Calculated properties

Ca2SeBr2 (#164) (temperature: 300, mass of: Ca, mass: 144.2) was studied in Boltzmann equation in r²SCAN+rVV10, with Ca's mass set to 144.2, where its average lattice thermal conductivity at 300 K (BTE, r2SCAN) with the atomic mass of one element changed equals 3.02 W/mK, its phonon thermal conductivity κph in the highest-κ direction at 300 K, from the Boltzmann equation with r2SCAN and a modified mass for one element equals 4.14 W/mK, its lattice thermal conductivity along the least conductive direction at 300 K (BTE, r2SCAN, one element's atomic mass modified) equals 0.76 W/mK, its r2SCAN-BTE phonon thermal conductivity anisotropy factor (highest/lowest direction) at 300 K after changing the atomic mass of one element equals 5.42, its direction-averaged κL at 300 K without isotope scattering (r2SCAN phonon BTE, modified atomic mass for one element) equals 3.06 W/mK and its mean relative phonon linewidth at 300 K (BTE, r2SCAN, one element's mass changed) equals 1.44 %. Tb2MgNi2(310) (#127) (no spin) was studied in r²SCAN+rVV10, where its workfunction equals 3.46 eV. Mg3Te2S (#9) was studied in r²SCAN+rVV10, where its mass density equals 3.41 g cm⁻³, its energy above the lowest-energy combination of other phases equals 44 meV/atom and its E_coh equals 3.46 eV/atom. Hf3Sn(110) (#63) was studied in r2SCAN, where its surface energy per unit area equals 1.56 J/m^2. Within HSE06, on the structure from r²SCAN+rVV10, of the electrons alone, at long wavelengths, K2TlGdI6 (#5) is found to have a refractive index anisotropy (Δn) of 0.065 and a refraction index of 1.854. Within strained cells' levels (r²SCAN, without spin-orbit coupling), Cu2InBS4 (#82) is found to have a conduction-band deformation potential of 6.6 eV. CuRh2Te4 (C2/m) was studied in r²SCAN, with independent particles, where its extinction coefficient κ of the film at a wavelength of 365 nm equals 2.07 and its n_film(365 nm) equals 1.88. Cu2GaAlSe2S2 (C2) was studied in r²SCAN with the gap of HSE06, with independent particles, where its maximum refractive index over all polarization directions at a wavelength of 1310 nm equals 2.61. Within ensemble Monte Carlo (on r²SCAN's valleys corrected by HSE06), CdZnSe2 (#115) is found to have an electron drift velocity reduction from E_peak to 2E_peak of 35 %, a peak drift velocity vp of electrons of 1.85 10⁷ cm/s, an E-field to attain 90% of max. electron velocity of 20 kV/cm, a Monte Carlo electron mobility along the field of 920 cm²/Vs, an electron peak-velocity field of 25 kV/cm and an ensemble-averaged electron energy at a field strength of 100 kV/cm of 1.472 eV. Within r²SCAN+rVV10, La4Ir2I3 (#164) is found to have a mass density of 7.36 g cm⁻³, an energy above the lowest-energy combination of other phases of 39 meV/atom, an E_coh of 5.33 eV/atom and a N(EF) of 0.59 per eV per atom. LaPdSbO6 (#149) was studied in r2SCAN, where its largest principal value of the r2SCAN BTE lattice thermal conductivity tensor at 300 K equals 9.98 W/mK. Within HSE06, PbBiO2Cl (#63) is found to have a calculated minimum vertical gap between the valence and conduction bands of 3.09 eV. Measurements on it find an optical gap of 2.45 eV (at an unstated temperature, by diffuse reflectance, on a powder). Cu2ZnSiTe2S2 (C2) (temperature: 300) was studied in HSE06, where its BTE-predicted c-direction phonon thermal conductivity κph at 300 K in HSE06 equals 4.89 W/mK. Within r2SCAN, TaVC2 (#166) is found to have an atomic volume of 10.1 Å³ per atom. Within r²SCAN+rVV10, for the best-conducting or the mean polarisation, Mo9NiSi6 (#121) (remark: above a zero of ε1 at 0.28 eV that is too damped to count) is found to have a ħω_p of the lowest plasmon (most conductive polarisation or polarisation average) of 22.55 eV. Within r²SCAN+rVV10, Hf3Pd5 (#123) is found to have an E_f of -0.81 eV/atom. Within G₀W₀@r²SCAN (with r²SCAN's spin-orbit coupling added), MgCdTe2 (#115) is found to have a calculated Eg^dir (G0W0+SOC) of 2.59 eV and a calculated G₀W₀+SOC gap difference Eg(direct) − Eg(fundamental) of 0.00 eV. Within r2SCAN, CsNa2P(011) (#59) is found to have an ionization potential (IP) of 2.13 eV. Ba4Ta2O9 (#165) was studied in G₀W₀@r²SCAN (with r²SCAN's spin-orbit coupling added), where its calculated Eg^dir (G0W0+SOC) equals 5.76 eV and its calculated G₀W₀+SOC gap difference Eg(direct) − Eg(fundamental) equals 0.08 eV. Sb5O7I (#34) was studied in r²SCAN with independent particles and HSE06's gap, where its Abbe's number equals 15.7, its spread of the absorption onset energy E_onset between polarisations equals 0.12 eV, its IPA optical dielectric constant equals 4.50, its maximum theoretical power conversion efficiency (PCE) of a solar absorber layer 500 nm thick equals 0.6 % and its absorption coefficient at 589 nm equals 0.00 per μm. Within r2SCAN, La2GaAs (#63) is found to have an atomic volume of 29.7 Å³ per atom. Within r2SCAN, ErNi4P2(211) (#136) (no spin) is found to have a surface energy per unit area of 1.67 J/m^2. CaO3 (Aea2) was studied in r²SCAN+U+rVV10, where its atomic volume equals 11.9 Å³ per atom. Within PBE0, of the electrons alone, at long wavelengths, orthorhombic perovskite strontium zirconium trioxide (#62) is found to have a refraction index of 1.999 and a refractive index anisotropy (Δn) of 0.007. Within HSE06, beta-diboron trioxide (temperature: 300, grain: 1) is found to have a BTE-predicted c-direction phonon thermal conductivity κph at 300 K in HSE06 of 128.07 W/mK. Experimentally, B2O3 (amorphous) has a thermal conductivity of 0.58 W/(m K) (300 K). Within r²SCAN+rVV10, Al2BiSb (#122) (temperature: 300, grain: 50) is found to have a largest principal value of the r2SCAN BTE lattice thermal conductivity tensor at 300 K of 18.97 W/mK, an average lattice thermal conductivity κL at 300 K without isotope scattering (Boltzmann transport equation, r2SCAN) of 18.40 W/mK, a fractional four-phonon contribution to the inverse lifetime of heat-carrying phonons at 300 K from Boltzmann transport theory at the r2SCAN level of 14.9 %, a MFP below which phonons contribute 50% of κ_lat at 300 K (r²SCAN, BTE) of 318.4 nm, a κL along a at 300 K (BTE, r2SCAN) of 18.97 W/mK and a b-axis κl at T = 300 K obtained by solving the BTE with the r²SCAN functional of 18.97 W/mK. Within an optimally tuned hybrid with spin-orbit coupling, CuScSnS3 (#36) is found to have a calculated bandgap energy of 2.12 eV. Within r2SCAN, Co5Os3 (#65) is found to have an atomic volume of 12.0 Å³ per atom. Within r²SCAN+U, CrGeO4 (#109) is found to have a magnetization M of 0.33 μ_B/atom. Within phonons at Γ and the response to a field (r²SCAN+rVV10), kesterite Cu2ZnSiTe4 is found to have a low-frequency dielectric constant used as input to AMSET of 12.4 and an effective POP energy of 25 meV. Within r²SCAN's bands fitted to HSE06's (with spin-orbit coupling), Mg2Zn3SeS4 (#119) is found to have an Eg of the adopted band structure in HSE06 with spin-orbit interaction of 3.47 eV. ZnHfN2 (#156) was studied in HSE06, where its calculated minimum vertical gap between the valence and conduction bands equals 3.73 eV and its bandgap calculated with spin–orbit coupling (SOC) equals 3.30 eV.